Task: estimate the r2SCAN+rVV10, quasi-harmonic to first order result for La$_2$ZnO$_2$Cl$_4$ (P-4m2, #115).
Answer: mean linear thermal expansion at 300 K by r2SCAN 13.4 10⁻⁶/K, mean linear thermal expansion from 300 to 1000 K by r2SCAN 14.1 10⁻⁶/K, mean Grüneisen parameter at 300 K by r2SCAN 0.80, thermal expansion along a at 300 K by r2SCAN 14.3 10⁻⁶/K, thermal expansion along b at 300 K by r2SCAN 14.3 10⁻⁶/K and thermal expansion along c at 300 K by r2SCAN 11.7 10⁻⁶/K

Q: What does r2SCAN+rVV10, quasi-harmonic to first order give for BeCN$_2$ (Cm, #8)?
A: The mean linear thermal expansion at 300 K by r2SCAN is 6.6 10⁻⁶/K, the mean linear thermal expansion from 300 to 1000 K by r2SCAN is 8.9 10⁻⁶/K and the mean Grüneisen parameter at 300 K by r2SCAN is 0.84.

Q: What does r2SCAN, quasi-harmonic to first order give for Mg$_2$Fe(CN)$_6$ (P-31m, #162)?
A: The mean linear thermal expansion at 300 K by r2SCAN is 9.2 10⁻⁶/K, the mean Grüneisen parameter at 300 K by r2SCAN is 0.90, the thermal pressure coefficient at 300 K by r2SCAN is 1.91 MPa/K, the thermal expansion along a at 300 K by r2SCAN is 20.9 10⁻⁶/K, the thermal expansion along b at 300 K by r2SCAN is 20.9 10⁻⁶/K and the thermal expansion along c at 300 K by r2SCAN is -14.1 10⁻⁶/K.

Q: What does r2SCAN, quasi-harmonic to first order give for zinc aluminate spinel (Fd-3m, #227)?
A: The mean linear thermal expansion at 300 K by r2SCAN is 5.7 10⁻⁶/K, the mean linear thermal expansion from 300 to 1000 K by r2SCAN is 7.7 10⁻⁶/K, the mean Grüneisen parameter at 300 K by r2SCAN is 1.20 and the thermal pressure coefficient at 300 K by r2SCAN is 3.55 MPa/K.
Experimentally, ZnAl2O4 (Fd-3m) has a linear thermal expansion coefficient of 8.7 10⁻⁶/K (spinel, listed for 800 °C) and a Grüneisen parameter of 1.39 (spinel, powder, X-ray diffraction).

Task: estimate the r2SCAN+rVV10, quasi-harmonic to first order result for ε-iron oxyhydroxide.
Answer: mean linear thermal expansion at 300 K by r2SCAN 9.4 10⁻⁶/K, mean linear thermal expansion from 300 to 1000 K by r2SCAN 12.1 10⁻⁶/K and mean Grüneisen parameter at 300 K by r2SCAN 1.27
In the lab, it shows a linear thermal expansion coefficient of 8.7 10⁻⁶/K (give or take 2.3, at 300 K, by x-ray diffraction under pressure).

Q: What does r2SCAN, quasi-harmonic to first order give for ZrPtSn (F-43m, #216)?
A: The mean linear thermal expansion at 300 K by r2SCAN is 7.0 10⁻⁶/K, the mean linear thermal expansion from 300 to 1000 K by r2SCAN is 7.3 10⁻⁶/K, the mean Grüneisen parameter at 300 K by r2SCAN is 1.67 and the thermal pressure coefficient at 300 K by r2SCAN is 3.05 MPa/K.